Calculated properties

According to PET-OMat-S (machine-learned potential), SrCa8Pd6 (R-3) has a bulk modulus of 38 GPa.
According to DFT (PBEsol), MgCdGa7 (Imm2) has a bulk modulus of 58 GPa.
At the PET-OMat-S (machine-learned potential) level, HfScNi2Al10 (I4/mmm) shows a bulk modulus of 101 GPa.
According to DFT (PBEsol), CaAs2 (Pnma) has a bulk modulus of 51 GPa.
According to DFT (PBEsol), CdAlAsSe (R3m) has a bulk modulus of 62 GPa.
According to PET-MAD-S 1.6 (machine-learned potential), Y6Ga6Se2S (C2/m) has a bulk modulus of 73 GPa.
According to HSE06 hybrid DFT, CaPdP (Pmc21) has a bulk modulus of 88 GPa.
At the rVV10 level, ZrNb2MoS8 (Pmm2) shows a bulk modulus of 50 GPa.
According to PET-OMat-S (machine-learned potential), Ti3ZnAl (Cmcm) has a bulk modulus of 106 GPa.
At the DFT (PBEsol) level, Ag4CoIr3Te8 (R-3m) shows a bulk modulus of 73 GPa.
At the SevenNet-l3i5 (machine-learned potential) level, SrYAu2Zn2 (C2/m) shows a bulk modulus of 50 GPa.
According to PET-OMAD-S (machine-learned potential), AlB2PAs2 (Imm2) has a bulk modulus of 112 GPa.
According to MACE-MPA-0 (machine-learned potential), Mg3Pb4S3Se4 (R3m) has a bulk modulus of 53 GPa.
At the MACE-MPA-0 (machine-learned potential) level, HfZr2N3 (P21/m) shows a bulk modulus of 257 GPa.
According to PET-OMAD-S+D3(BJ) (machine-learned potential), Al4InGaSe6 (Cm) has a bulk modulus of 37 GPa.
According to DFT (PBEsol), wolframite InTaO4 has a bulk modulus of 181 GPa. Measurements on it find a bulk modulus of 179 GPa (wolframite).
According to PET-OMAD-S (machine-learned potential), Sc4HfRu (P4/mmm) has a bulk modulus of 66 GPa.
According to PET-MAD-S 1.6 (machine-learned potential), Ti3S (Cmcm) has a bulk modulus of 139 GPa.
According to PET-MAD-S 1.6 (machine-learned potential), CaRh2Al2 (P4/nmm) has a bulk modulus of 100 GPa.
According to r2SCAN+D3(BJ), BiSb3S2Se4 (Pm) has a bulk modulus of 24 GPa.
At the WC level, antifluorite Be2C shows a bulk modulus of 204 GPa.
At the DFT (PBEsol) level, Rh3NiAl6 (P3m1) shows a bulk modulus of 154 GPa.
At the HSE06 hybrid DFT level, rock salt MgSe shows a bulk modulus of 66 GPa. As measured, it has a bulk modulus of 62.8 GPa (powder, energy-dispersive X-ray diffraction under pressure).
According to SevenNet-0+D3(BJ) (machine-learned potential), ZnBi2F12 (P-1) has a bulk modulus of 19 GPa.
According to DFT (PBEsol), Fe6Ga2Al (C2/m) has a bulk modulus of 168 GPa.
According to r2SCAN meta-GGA, NiAgCu2 (R-3m) has a bulk modulus of 153 GPa.
According to PET-OMat-S (machine-learned potential), InAlSe3 (Cc) has a bulk modulus of 22 GPa.
According to MACE-MPA-0 (machine-learned potential), Ag3Cu3Pt (Cmcm) has a bulk modulus of 110 GPa.
At the r2SCAN meta-GGA level, PdPt3In4 (Im-3m) shows a bulk modulus of 154 GPa.
According to DFT (PBEsol), Sc2AlIn3N6 (P31m) has a bulk modulus of 149 GPa.
At the MACE-MPA-0 (machine-learned potential) level, Sn4P5N3 (R3) (remark: doubtful: it relaxed to a cell whose proportions differ from the given one's by over 8%) shows a bulk modulus of 33 GPa.
At the DFT (PBEsol) level, MgAg2SiSe4 (I-42m) shows a bulk modulus of 57 GPa.